Calculated properties

compound; symmetry; system; observed; theory; remark; result
GeSi2; Imm2; +1.6% biaxial strain in the (001) plane; -; PW91; without LO-TO splitting; highest optical phonon frequency at Γ 458 cm⁻¹
rock salt CrN; -; -; ordered moment 2.4 μB (for Cr, in the orthorhombic phase below the Néel point, by neutron diffraction); BLYP; not the ground state; "mean density of states in a window of roughly ±0.2 eV centred on EF 1.013 states/eV per atom; average Fermi velocity 2.103 10⁵ m/s; spin polarisation in the vicinity of the Fermi level 74.20 %; largest single-site spin moment (m_max) 2.300 μB"
ZrSi5C2Ge4; Pm; -; -; optB88-vdW; doubtful; mean density of states in a window of roughly ±0.4 eV centred on EF 0.152 states/eV per atom
PbO; Pmn2_1; -0.8% biaxial strain parallel to (010); -; DFT-LDA; doubtful; "strain-induced change in total energy 1.201 meV/atom; average in-plane normal stress (+ tensile, − compressive) -1.373 GPa"
LiCr7O12; Im-3; -; -; PBE+U; -; ΔHf -2.08 eV atom⁻¹
ZnCdGaAl3O8; R3m; +0.75% biaxial strain in the (0001) plane; -; DFT (PBEsol); -; average electron effective mass 0.29 mₑ
In3GaP4; P-43m; -; -; PET-OMat-S (machine-learned potential); -; ΔHf -0.27 eV atom⁻¹
L12 Ni3Ge; -; pressurized to 4 GPa; -; DFT (PBEsol); -; average Fermi velocity 1.645 10⁵ m/s
ordered Ga0.875Al0.125Bi; P-4m2; -; -; PBE+D3; doubtful; mean density of states in a window of roughly ±0.4 eV centred on EF 0.098 states/eV per atom
Ba3In2O3S3; Imm2; -; -; PBE+D3; -; direction-averaged hole mass mh (harmonic mean) 4.787 mₑ
LaTaP2Cl2; R-3m; -; -; PET-OMat-S (machine-learned potential); -; stiffness matrix element C44 25.96 GPa
Y2HfGeO7; Cm; -; -; HSE06 hybrid DFT; -; calculated minimum vertical band gap 6.064 eV